When ordered Sc0.5Ga0.5Y3N4 (P3m1) is calculated with DFT (LDA), the volume is 15.3 Å³ per atom.
We ran LAK on Sn2ZrSSe5 (P3m1) and found that its mean electron effective mass is 0.55 electron masses.
When C6H18B3Cl6N3Ge3 (R3c) is calculated with DD-RSH-CAM, the calculated band gap is 8.24 eV.
We ran BEEF-vdW on MnFeCu2Te4 (P-42m) and found that its density of states within about 0.4 eV of the Fermi level is 0.590 states/eV per atom and its largest spin moment on one atom is 3.504 μB.
When C10H12Br2CuN4O2 (P-1) is calculated with BEEF-vdW (remark: doubtful: it relaxed to a cell whose proportions differ from the given one's by over 8%), the largest spin moment on one atom is 0.461 μB.
When VO2 (Pbcn) is calculated with DFT-r2SCAN, the net magnetic moment is 0.33 μB per atom.
We ran DFT-r2SCAN on MgNi4Sb2 (R-3m) and found that its calculated band gap is 0.00 eV.
As measured, unstrained GeTe (R3m) has an optical gap of 0.8 eV (crystalline, approximate absorption edge, probably Burstein-shifted above the true gap). When alpha-GeTe (R3m) (+1.5% shear strain between [1-100] and [11-20]) is calculated with HSE12, the calculated band gap is 0.71 eV.
We ran MACE-MPA-0 (machine-learned potential) on ordered Hg0.5Zn0.5S0.25Te0.75 (Pmmm) (remark: without LO-TO splitting) and found that its highest zone-center phonon frequency is 179 cm⁻¹.
We ran HSE12s on ordered Mg0.25Hg0.25Zn0.5Te0.25Se0.75 (Cm) (Cm order with 50% unlike pairs) (remark: doubtful: it includes the strain energy of another functional's geometry) and found that its energy relative to the Cm order with 67% unlike pairs is -4.236 meV/atom.
We ran DFT-PBEsol on rokühnite (H4FeO2Cl2) (+1.5% uniaxial strain along [001]) (remark: doubtful) and found that its energy relative to the unstrained cell is 0.179 meV/atom.
When Zr10NbW (P-1) is calculated with DFT-PBEsol, the elastic Debye temperature is 245.3 K.
When B2O3-I (+3% uniaxial strain along [0001]) is calculated with DFT-r2SCAN, the mean transverse strain is -0.133 %.
When LaTaO4 (Pbca) is calculated with B3LYP, the calculated band gap is 4.29 eV.
When CuZn5Ga4 (R-3m) is calculated with DFT-HSE06 (remark: doubtful: the k-mesh, or the interpolation on it, may be too coarse), the density of states within about 0.2 eV of the Fermi level is 0.340 states/eV per atom.
In experiments on C4H6N4O3S2 (P-1) at ambient pressure, the volume is 10.81 Å³/atom (100 K, diffraction). When C4H6N4O3S2 (P-1) (at 3 GPa) is calculated with r2SCAN+D3(BJ), the volume is 9.2 Å³ per atom.
Measurements on TaN (ε, hexagonal, P-62m) at ambient pressure find a band gap of 0 eV (a metal, no gap). When TaN (P63/mmc) (at 1.5 GPa) is calculated with DFT-PBEsol, the calculated band gap is 0.00 eV.
When RbLiWO4 (P31c) is calculated with DFT-HSE06, the calculated smallest direct gap is 6.219 eV.
We ran vdW-DF3-opt1 on tetragonal CrB (I41/amd) (at 10 GPa) and found that its density of states within about 0.2 eV of the Fermi level is 0.500 states/eV per atom.
When Al2Ni (I4/mcm) is calculated with DFT (LDA), the density of states within about 0.4 eV of the Fermi level is 0.410 states/eV per atom.
When LaTaN2O (Fmmm) is calculated with DFT-r2SCAN, the volume is 13.2 Å³ per atom.
We ran MACE-MPA-0 (machine-learned potential) on SrAuSe2 (C2/m) (remark: doubtful: the cells may differ in a second way, such as a distortion that only some of them made, so their differences needn't come from the stated change) and found that its volume is 26.9 Å³ per atom.
When In2Sc3AlN6 (Pm) is calculated with WC, the volume is 11.3 Å³ per atom.
When ordered HfVSi0.5Ge0.5 (I4mm) is calculated with PET-OMat-S (machine-learned potential), the formation energy is -0.66 eV per atom.
When C11H8BrN3O (P-1) is calculated with rVV10 (remark: doubtful), the mean electron effective mass is 3.00 electron masses.
When ordered Ga0.5Al0.5Bi (Aem2) is calculated with DFT (LDA) (remark: doubtful: it includes the strain energy of another functional's geometry), the formation energy is 0.05 eV per atom.
When ZnCu2Al2S6 (P1) is calculated with DFT-PBEsol, the volume is 19.2 Å³ per atom.
When A15 Nb3Sn is calculated with DFT (LDA), the density of states within about 0.2 eV of the Fermi level is 1.496 states/eV per atom.
We ran PET-OMat-S (machine-learned potential) on HFeOSe (Pm) (-3% biaxial strain in the (010) plane, other dimensions held) (remark: doubtful: it relaxed to a cell whose proportions differ from the given one's by over 8%) and found that its energy relative to the unstrained cell is 4.752 meV/atom and its mean in-plane stress, positive in tension is -1.836 GPa.
We ran PBEsol+DMFT on Fe2Pt2Ni3 (Cmmm) (+1% uniaxial strain along [100]) and found that its largest lasting moment of a d shell in the paramagnet is 2.232 μB and its largest instantaneous moment of a d shell is 2.597 μB.
In experiments on unstrained HfSiO4 (amorphous), the band gap is 6.0 eV. When HfSiO4 (F-43m) (-1.2% uniaxial strain along [110]) is calculated with GW (G0W0 from PBE), the calculated band gap is 7.04 eV.
When Zr3NbCN3 (P4/mmm) is calculated with MACE-MPA-0 (machine-learned potential), the elastic constant C44 is 110.0 GPa, the Poisson's ratio (Hill average) is 0.280, the longitudinal speed of sound in a polycrystal is 7.932 km/s, the transverse speed of sound in a polycrystal is 4.388 km/s and the elastic Debye temperature is 635.7 K.